According to r²SCAN+D3(BJ)-ATM, SbO$_2$IF$_8$ [No. 14] (2 GPa) has a volume of 12.5 Å³/atom. In experiments on SbO2IF8 (P21/c) at ambient pressure, the volume is 14.60 Å³/atom (diffraction).
According to PET-MAD-S 1.6+D3(BJ) (machine-learned potential), Cs4MgCdSi2 [C2/m] (remark: without LO-TO splitting) has a top optical phonon of 388 cm-1.
At the PET-OMat-S (machine-learned potential) level, ordered PbTe$_{0.5}$S$_{0.5}$ [No. 123] shows a volume of 31.5 Å³/atom.
At the HISS+SOC level, TiMo [No. 59] shows a volume of 15.9 Å³/atom.
At the hybrid DFT (HSE06) level, YAlTa$_2$O$_8$ [No. 82] shows a density of 7.817 g/cm³, a mean distance to the nearest neighbour of 1.892 Å, a lattice constant a of 4.965 Å, a lattice constant c of 10.44 Å and a mean distance from the Al site to its 8 nearest neighbours of 2.266 Å.
At the DFT (PBEsol) level, AgSnBi [No. 215] shows an energy of formation of 0.04 eV/atom.
According to hybrid DFT (HSE06), TiRhCoGe [No. 160] (biaxial ε$_∥$ = -0.8%, (0001) plane) has a calculated band gap of 0.98 eV.
At the PET-OMAD-S (machine-learned potential) level, ZrTa$_3$Pt$_2$Ge$_4$ [No. 2] shows a shear modulus (Hill average) of 32.57 GPa, a Young's modulus (Hill average) of 91.88 GPa, a highest zone-centre vibration of the computed cell of 287.5 cm⁻¹, an energy relative to the Cm order of -3.593 meV/atom, a Poisson's ratio (Hill average) of 0.410 and a longitudinal speed of sound in a polycrystal of 4.029 km/s.
According to WC, LaCoSb$_2$ [No. 129] has a density of states within about 0.2 eV of the Fermi level of 0.600 states/eV per atom, a spin polarisation near the Fermi level of 10.64 % and a largest spin moment on one atom of 0.859 μB.
According to hybrid DFT (HSE06), BaCdAu$_2$As$_2$ [No. 164] has a density of states within about 0.2 eV of the Fermi level of 0.121 states/eV per atom.
At the GAM level, MgGeIn$_2$Sb$_2$O$_8$ [No. 8] (keeping the MgGeAl$_2$In$_2$O$_8$ lattice) shows a mean electron mass of 0.58 m_e.
According to DFT (r2SCAN), MnPbTeO6 [P312] (remark: not the ground state) has a mean electron mass of 0.87 m_e.
At the DFT (PBEsol) level, MgPd$_2$Ga [No. 225] shows an energy of formation of -0.71 eV/atom.
At the MS0 level, LuAuPd$_4$ [No. 216] shows a volume of 16.6 Å³/atom.
According to DFT (PBEsol), cuprite (Cu$_2$O) (+6.75% [110]/[001] shear strain) has a mean electron mass of 1.11 m_e. As measured, unstrained Cu2O (Pn-3m) has an electron mass of 0.98 m_e.
At the PET-OMat-S (machine-learned potential) level, Pt$_6$CdAl [No. 123] shows a bulk modulus of 193 GPa.
According to vdW-DF-cx, PbZn4S3Se2 [R3m] has a mean electron mass of 1.00 m_e.
According to r²SCAN+D3(BJ), Y$_4$H$_{11}$F [No. 8] has a volume of 9.7 Å³/atom.
At the rev-vdW-DF2 level, Sb$_2$Te$_3$ [No. 166] (keeping the Pt$_2$Te$_3$ lattice) (remark: doubtful) shows a density of states within about 0.2 eV of the Fermi level of 0.401 states/eV per atom.
According to DFT (PBEsol), PdSnTeSe$_3$ [No. 4] (+2% [010] uniaxial strain) has a volume of 25.0 Å³/atom.
At the DFT (PBEsol) level, Y$_3$Ni$_2$MnAl$_3$ [No. 189] (biaxial ε$_∥$ = -0.75%, (0001) plane) shows a density of states within about 0.2 eV of the Fermi level of 0.734 states/eV per atom, a spin polarisation near the Fermi level of 12.77 %, a largest spin moment on one atom of 2.572 μB, an energy relative to the unstrained cell of 0.666 meV/atom and a mean in-plane stress, positive in tension of -0.826 GPa.
According to AM05, ordered Mg$_{0.25}$Cd$_{0.75}$O [No. 47] (biaxial ε$_∥$ = +1.5%, (001) plane) has a volume of 12.4 Å³/atom.
According to DFT (PBEsol), CsYMnCl$_6$ [No. 149] has a largest spin moment on one atom of 4.326 μB.
At the DFT (LDA) level, V3Ga [P63/mmc] shows a volume of 12.9 Å³/atom.
According to rev-vdW-DF2, Ga$_4$Te$_2$SeS [No. 6] has a volume of 27.2 Å³/atom.
At the PBE0-1/3 level, PbAl$_2$ZrO$_6$ [No. 155] shows a calculated smallest direct gap of 5.438 eV.
According to DFT (r2SCAN), BeAg2TiTe4 [Ama2, orthorhombic] has a mean electron mass of 0.74 m_e.
According to WC, Zr$_3$NbAl$_2$C$_2$ [No. 164] (P$\bar{3}$m1-type order, 0% pairs of dissimilar atoms) has a density of states within about 0.4 eV of the Fermi level of 0.427 states/eV per atom.
According to rVV10, Ge$_5$H$_{10}$N$_2$Te$_2$ [No. 15] (6 GPa) has a volume of 12.8 Å³/atom.
According to r²SCAN+D3(BJ), CO$_2$ [No. 15] (6 GPa) (remark: doubtful) has a lattice constant c of 4.631 Å.
At the DFT (PBEsol) level, ZnBi$_2$O$_4$ [No. 12] shows a lowest optical phonon at the zone centre (negative if imaginary) of -117.1 cm⁻¹, a mean electronic relative permittivity of 6.527 and a long-wavelength refractive index (mean over directions) of 2.555.
At the SevenNet-l3i5 (machine-learned potential) level, TiMo5 [Cmmm] shows an energy of formation of -0.12 eV/atom.